Formula, Space group, Case, Functional, Remark, Result, measured
Mg3Si, P63/m, -, GGA-PBEsol, -, density 2.093 g/cm³; mean distance to the nearest neighbour 2.732 Å; lattice constant a 6.453 Å; lattice constant c 4.444 Å; mean distance from the Si site to its 9 nearest neighbours 2.819 Å, -
Mg₄S₂SeTe, Imma, "Imma ordering, 46% unlike pairs", GGA-PBEsol, -, density 3.793 g/cm³; mean distance to the nearest neighbour 2.672 Å; lattice constant a 7.695 Å; lattice constant b 7.698 Å; lattice constant c 10.87 Å, -
NbTiIr₄, F4̄3m, -, GGA-PBEsol, -, density 16.08 g/cm³; mean distance to the nearest neighbour 2.694 Å; lattice constant a 7.215 Å; mean distance from the Nb site to its 16 nearest neighbours 3.025 Å, -
Zr₃Sn₃N₈, Imm2, -, GGA-PBE, -, density 6.388 g/cm³; mean distance to the nearest neighbour 2.133 Å; lattice constant a 6.444 Å; lattice constant b 6.491 Å; lattice constant c 9.221 Å; mean distance from the Sn site to its first shell of neighbours 2.185 Å, -
FePtGeSi, P2₁, -, GGA-PBE, doubtful, density 10.68 g/cm³; mean distance to the nearest neighbour 2.373 Å; lattice constant a 4.651 Å; lattice constant b 4.671 Å; lattice constant c 5.051 Å; β of the conventional cell 94.59 °, -
CrNbO4, Cmmm, -, GGA-PBEsol, -, density 5.437 g/cm³; mean distance to the nearest neighbour 1.967 Å; lattice constant a 6.449 Å; lattice constant b 6.547 Å; lattice constant c 3.022 Å; mean distance from the Nb site to its 6 nearest neighbours 1.988 Å, -
Li₂AuIn, F4̄3m, -, GGA-PBEsol, -, density 8.125 g/cm³; mean distance to the nearest neighbour 2.786 Å; lattice constant a 6.433 Å; mean distance from the Au site to its 8 nearest neighbours 2.786 Å, a = 6.466 Å (diffraction)
BaCaSn₂O₆, Pm, -, GGA-PBEsol, -, density 6.185 g/cm³; mean distance to the nearest neighbour 2.157 Å; lattice constant a 4.098 Å; lattice constant b 5.781 Å; lattice constant c 5.789 Å; β of the conventional cell 90.69 °, -
ScTe, P6₃/mmc, starting from the P63/mmc structure, GGA-PBEsol, -, density 5.909 g/cm³; mean distance to the nearest neighbour 2.871 Å; lattice constant a 4.054 Å; lattice constant c 13.63 Å; shortest distance from Sc to another atom 2.847 Å, "a = 4.097, c = 13.602 Å (293 K, diffraction); ScTe (hexagonal, P63/mmc): density 5.65 g/cm³ (298 K)"
half-Heusler TiNiSi, -, -, GGA-PBEsol, -, density 5.327 g/cm³; mean distance to the nearest neighbour 2.389 Å; lattice constant a 5.517 Å; mean distance from the Si site to its 4 nearest neighbours 2.389 Å, -
B1 MgTe, -, relaxed from P3221, GGA-PBEsol, -, density 4.896 g/cm³; mean distance to the nearest neighbour 2.953 Å; lattice constant a 5.907 Å; shortest distance from Mg to another atom 2.953 Å, "MgTe (wurtzite, P63mc): density 3.85 g/cm³"
ScAlN₂, R3̄m, -, GGA-PBEsol, -, density 4.252 g/cm³; mean distance to the nearest neighbour 2.111 Å; lattice constant a 3.033 Å; lattice constant c 14.70 Å; mean distance from the Al site to its 6 nearest neighbours 2.084 Å, -
Hg₃SeTe₂, P3m1, -, r²SCAN, -, density 7.701 g/cm³; mean distance to the nearest neighbour 2.766 Å; lattice constant a 4.559 Å; lattice constant c 22.42 Å; mean distance from the Hg site to its 4 nearest neighbours 2.797 Å, -
CaTa₂O₆, P4₂/mnm, -, GGA-PBEsol, -, density 7.320 g/cm³; mean distance to the nearest neighbour 2.018 Å; lattice constant a 4.864 Å; lattice constant c 9.549 Å; mean distance from the Ca site to its 6 nearest neighbours 2.303 Å, -
PbSi₂Ge₃, Cm, -, GGA-PBE, -, density 5.272 g/cm³; mean distance to the nearest neighbour 2.474 Å; lattice constant a 7.175 Å; lattice constant b 12.44 Å; lattice constant c 7.204 Å; β of the conventional cell 109.4 °, -
Re₃Co₅, Pmm2, -, GGA-PBEsol, -, density 14.76 g/cm³; mean distance to the nearest neighbour 2.490 Å; lattice constant a 2.608 Å; lattice constant b 4.131 Å; lattice constant c 8.915 Å; mean distance from the Co site to its 12 nearest neighbours 2.550 Å, -
Cs₂PbSnCl₆, P4/mmm, -, GGA-PBE, -, density 3.628 g/cm³; mean distance to the nearest neighbour 3.061 Å; lattice constant a 5.691 Å; lattice constant c 11.37 Å; mean distance from the Cl site to its 2 nearest neighbours 2.844 Å, -
Ru4SiGe3, R3, -, GGA-PBE, -, density 9.438 g/cm³; mean distance to the nearest neighbour 2.440 Å; lattice constant a 6.898 Å; lattice constant c 8.330 Å; mean distance from the Ru site to its 13 nearest neighbours 2.778 Å, -
HgBe3S3Se, P3m1, -, GGA-PBE, -, density 4.715 g/cm³; mean distance to the nearest neighbour 2.186 Å; lattice constant a 3.621 Å; lattice constant c 12.49 Å; mean distance from the Be site to its 4 nearest neighbours 2.180 Å, -
Mg₄GeHfO₈, P3m1, -, GGA-PBE, -, density 4.729 g/cm³; mean distance to the nearest neighbour 1.917 Å; lattice constant a 6.110 Å; lattice constant c 5.172 Å; mean distance from the Hf site to its 4 nearest neighbours 1.957 Å, -
InAl₃N₃As, P3m1, -, GGA-PBEsol, -, density 4.561 g/cm³; mean distance to the nearest neighbour 1.998 Å; lattice constant a 3.379 Å; lattice constant c 11.51 Å; mean distance from the Al site to its first shell of neighbours 1.972 Å, -
Hf₂TiC₂N, I4mm, -, GGA-PBE, -, density 10.59 g/cm³; mean distance to the nearest neighbour 2.229 Å; lattice constant a 3.194 Å; lattice constant c 13.62 Å; mean distance from the Ti site to its 6 nearest neighbours 2.251 Å, -
MoW, Cmmm, -, GGA-PBE, -, density 14.57 g/cm³; mean distance to the nearest neighbour 2.746 Å; lattice constant a 3.167 Å; lattice constant b 4.487 Å; lattice constant c 4.488 Å; mean distance from the Mo site to its 8 nearest neighbours 2.746 Å, -
Ag₂In₂Bi, Cm, -, GGA-PBEsol, -, density 9.680 g/cm³; mean distance to the nearest neighbour 2.980 Å; lattice constant b 4.576 Å; lattice constant c 6.844 Å; β of the conventional cell 133.5 °; mean distance from the Bi site to its 12 nearest neighbours 3.201 Å, -